Within r2SCAN, rhombohedral Cu6Zn3As4S12 [R3] is found to have a mean static permittivity of 12.2, a mean polar phonon of 34 meV and a mean phonon of 25 meV.
Experimentally, PbSe (Fm-3m) has a static permittivity of 210 (298 K). rock-salt lead(II) selenide was studied in r2SCAN, where its mean static permittivity equals 172, its mean polar phonon equals 18 meV and its mean phonon equals 10 meV.
Within r2SCAN, Sc2WO6 [P42/mnm] is found to have a mean static permittivity of 29.7, a mean polar phonon of 87 meV and a mean phonon of 48 meV.
cubic ordered ZnSe0.75S0.25 [P-43m] was studied in r2SCAN, where its mean static permittivity equals 9.3, its mean polar phonon equals 33 meV and its mean phonon equals 21 meV.
CoSbS [Pbca] was studied in r2SCAN, where its mean static permittivity equals 26.9, its mean polar phonon equals 31 meV and its mean phonon equals 28 meV.
Cu2ZnSiS4 [Pc] was studied in r2SCAN, where its mean static permittivity equals 8.8, its mean polar phonon equals 42 meV and its mean phonon equals 29 meV.
Within r2SCAN, orthorhombic barium orthosilicate [Pnma] is found to have a mean static permittivity of 15.9, a mean polar phonon of 44 meV and a mean phonon of 43 meV.
Experiment gives CdS (P63mc) a static permittivity of 10. Within r2SCAN, rock-salt CdS [Fm-3m] is found to have a mean static permittivity of 28.5, a mean polar phonon of 33 meV and a mean phonon of 18 meV.
Experimentally, CdGeP2 (I-42d) has a static permittivity of 12.02 (chalcopyrite). Within r2SCAN, cadmium germanium phosphide chalcopyrite is found to have a mean static permittivity of 13.2, a mean polar phonon of 38 meV and a mean phonon of 27 meV.
full-Heusler Fe2TiSi was studied in r2SCAN, where its mean static permittivity equals 48.6, its mean polar phonon equals 55 meV and its mean phonon equals 37 meV.
InGaO3 II was studied in r2SCAN, where its mean static permittivity equals 11.3, its mean polar phonon equals 71 meV and its mean phonon equals 45 meV.
Within r2SCAN, rhombohedral Y6WO12 [R-3] is found to have a mean static permittivity of 21.2, a mean polar phonon of 71 meV and a mean phonon of 42 meV.
Within r2SCAN, trigonal Mg3Nb6O11 [P-3m1] (remark: By 300 K the gap moves by over half of itself, which is too much for a theory of second order) is found to have a mean static permittivity of 12.9, a mean polar phonon of 76 meV and a mean phonon of 46 meV.
Measurements on ZnGeP2 (I-42d) find a static permittivity of 11.48 (chalcopyrite). chalcopyrite ZnGeP2 [I-42d] was studied in r2SCAN, where its mean static permittivity equals 12.2, its mean polar phonon equals 46 meV and its mean phonon equals 30 meV.
In the lab, Sr2TiO4 (I4/mmm) shows a static permittivity of 42 (polycrystal, microwave dielectric measurement). K2NiF4-type strontium orthotitanate was studied in r2SCAN, where its mean static permittivity equals 49.1, its mean polar phonon equals 76 meV and its mean phonon equals 37 meV.
In the lab, Mg2Ge (Fm-3m) shows a static permittivity of 21.7. antifluorite magnesium germanide was studied in r2SCAN, where its mean static permittivity equals 19.5, its mean polar phonon equals 34 meV and its mean phonon equals 24 meV.
Within r2SCAN, stannite-type Cu2HgGeS4 is found to have a mean static permittivity of 15.4, a mean polar phonon of 22 meV and a mean phonon of 24 meV.